Simulation summary

HSE06+D3(BJ) gives NbMo3Se7Te [P3m1, no. 156] (+2% biaxial strain in (0001), no Poisson relaxation) (remark: doubtful: the average over energy may be far from the value at the Fermi level itself, and can even change the other way) a DOS near E_F (about ±0.4 eV) of 0.187 states/eV per atom.
HSE06+D3(BJ) gives CdSnZn2O4 [Imm2, no. 44] (remark: doubtful: it includes the strain energy of another functional's geometry) a formation energy of -1.03 eV per atom.
PET-OMat-S (machine-learned potential) predicts that TaFeNi2 [P4/mmm, no. 123] has a lowest zone-center optical phonon frequency (negative if imaginary) of 152.4 cm-1.
r2SCAN gives Mg2Zn5Se2Te5 [R3m, no. 160] a direction-averaged hole mass m_h (harmonic mean) of 0.324 m_e.
HSE06+D3 gives C14H12Cl6Si2 [P-1] (at 1 GPa) (remark: doubtful) an effective mass of electrons of 1.94 m_e.
MGGAC gives SiC [P3m1] (+1% biaxial strain in the (11-20) plane) an effective mass of electrons of 0.36 m_e. In experiments on unstrained SiC (α, P63mc), the electron mass is 0.6 m_e (averaged effective mass).
r2SCAN gives NaMoF6 [Fm-3m] a formation energy of -2.83 eV per atom.
r2SCAN predicts that CoCu3Al6 [P3m1, no. 156] ([1-100] axis strained uniaxially by -1.5%) has a unit cell dimension a of 4.039 Å, a unit cell dimension c of 9.840 Å, a mass density of 4.867 g/cm^3, a mean nearest-neighbour distance of 2.411 Å, a smallest first-neighbour distance of cobalt of 2.362 Å and a longest Co–neighbour distance in the first coordination sphere of 2.763 Å.
PBE0 predicts that Cu2SiS2Te [Imm2] has a calculated energy band gap of 2.28 eV.
PET-MAD-S 1.6 (machine-learned potential) predicts that Nb2MoO8 [Cmm2] has a lowest zone-center optical phonon frequency (negative if imaginary) of -302.0 cm-1.
mBJ gives scheelite-type BaWO4 [I41/a] a calculated energy band gap of 5.76 eV.
r2SCAN gives Ti2NbCu6Al3 [P4/mmm, no. 123] (-1% (001) biaxial strain) a calculated energy band gap of 0.00 eV.
PBEsol gives Na3LaAs2 [P-3m1] an extinction coefficient at 193 nm of 1.734.
WC predicts that Al6PAs5 [R3, no. 146] (remark: doubtful: it includes the strain energy of another functional's geometry) has a formation energy of -0.50 eV per atom.
r2SCAN+D3(BJ)-ATM gives In4SnTe4 [Pa-3] a mean atomic volume of 34.3 Å3/atom.
r2SCAN+rVV10 predicts that La2PbI2 [R-3m, no. 166] has a calculated minimum direct energy gap of 0.584 eV.
HSE12s gives Na2Se [Cmcm, no. 63] (lattice parameters set to Ag2Se values) a calculated energy band gap of 2.73 eV.
r2SCAN-L predicts that CaMgCo4 [F-43m] has a DOS near E_F (about ±0.2 eV) of 1.048 states/eV per atom, a spin polarization around the Fermi energy of -76.59 % and a maximum site-projected spin moment of 1.589 μ_B.
PBEsol predicts that FeB [P-6m2, no. 187] has a mean atomic volume of 7.9 Å3/atom. In the lab, FeB (Pnma) shows a volume of 8.23 Å³/atom (300 K, diffraction).
r2SCAN predicts that TaVNi6 [Pmm2, no. 25] has a mean atomic volume of 11.5 Å3/atom.
r2SCAN predicts that Ta2Co [I4/mcm, no. 140] ([110] axis strained uniaxially by -1.5%) (remark: doubtful: the average over energy may be far from the value at the Fermi level itself, and can even change the other way) has a DOS near E_F (about ±0.2 eV) of 0.827 states/eV per atom.
r2SCAN predicts that Nb5B6 [Cmmm] (+0.5% uniaxial strain along [010]) has a calculated energy band gap of 0.00 eV.
HSE06 predicts that BaZrPbO5 [C2/c] (-0.5% biaxial strain in the (100) plane) has a calculated energy band gap of 2.83 eV.
r2SCAN gives Si5Ge2Sn3 [Imm2] a mean atomic volume of 24.7 Å3/atom.